an independent-particle absorption spectrum (r²SCAN, shifted to G0W0's gap) predicts that MgCd2Te3 (Cc) (gap: G0W0, wavelength: 248, thickness: 500) has a calculated optical absorption edge minus bandgap of 0.03 eV, a 248 nm refractive index of 3.13 and a birefringence at 248 nm of 0.109. an independent-particle absorption spectrum (r²SCAN+rVV10, shifted to HSE06's gap) predicts that ecandrewsite (ZnTiO₃) has a calculated optical absorption edge minus bandgap of 0.11 eV, a birefringence at 589 nm of 0.163 and a 589 nm refractive index of 2.27. an independent-particle absorption spectrum (r²SCAN, shifted to HSE06's gap) gives orthorhombic CaGe₂O₅ a calculated optical absorption edge minus bandgap of 0.22 eV, a birefringence at 589 nm of 0.068 and a 589 nm refractive index of 1.87. an independent-particle absorption spectrum (r²SCAN, shifted to HSE06's gap) predicts that tetragonal Y₂Ge₂O₇ has a calculated optical absorption edge minus bandgap of 0.05 eV, a birefringence at 589 nm of 0.020 and a 589 nm refractive index of 1.84. Experiment gives it a refractive index of 1.84. an independent-particle absorption spectrum (r²SCAN, shifted to HSE06's gap) predicts that orthorhombic Ca₂Si has a calculated optical absorption edge minus bandgap of 0.56 eV, a birefringence at 589 nm of 0.795 and a 589 nm refractive index of 4.56. Experimentally, Ca2Si (Pnma) has a refractive index of 3.53 (film, transmission and reflection spectra). DFT (r2SCAN) gives stannite-type Cu₂ZnGeS₄ (gap: own, wavelength: 589, thickness: 500) a calculated optical absorption edge minus bandgap of 0.05 eV, a calculated Kane energy at the minimum direct band gap of 1.94 eV, a 589 nm refractive index of 3.00 and a birefringence at 589 nm of 0.314. Measurements on Cu2ZnGeS4 (I-4) find a refractive index of 2.65 (at 886 nm, variable-angle spectroscopic ellipsometry). an independent-particle absorption spectrum (r²SCAN, shifted to HSE06's gap) gives SnGeO4 (I41md) a calculated optical absorption edge minus bandgap of 0.76 eV, a birefringence at 589 nm of 0.072 and a 589 nm refractive index of 1.98. an independent-particle absorption spectrum (r²SCAN, shifted to HSE06's gap) gives GaGeO₃ (P3̄1m, #162) (gap: HSE06, wavelength: 220, thickness: 500) a calculated optical absorption edge minus bandgap of 0.12 eV, a 220 nm refractive index of 2.36 and a birefringence at 220 nm of 0.381. an independent-particle absorption spectrum (r²SCAN, shifted to HSE06's gap) predicts that Ba2YInTe5 (Cmc21) (gap: HSE06, wavelength: 750, thickness: 500) has a calculated optical absorption edge minus bandgap of 0.10 eV, a 750 nm refractive index of 2.96 and a birefringence at 750 nm of 0.224. an independent-particle absorption spectrum (r²SCAN, shifted to HSE06's gap) gives BaTa2V2O11 (R-3m) a calculated optical absorption edge minus bandgap of 0.40 eV, a birefringence at 589 nm of 0.011 and a 589 nm refractive index of 2.06. an independent-particle absorption spectrum (r²SCAN, shifted to G0W0's gap) predicts that KZrSnF₇ (Pmna, #53) (gap: G0W0, wavelength: 589, thickness: 500) has a calculated optical absorption edge minus bandgap of 0.23 eV, a 589 nm refractive index of 1.55 and a birefringence at 589 nm of 0.015. an independent-particle absorption spectrum (r²SCAN, shifted to HSE06's gap) gives Ga2Te3 (Cc) a calculated optical absorption edge minus bandgap of 0.52 eV, a birefringence at 589 nm of 0.408 and a 589 nm refractive index of 3.98.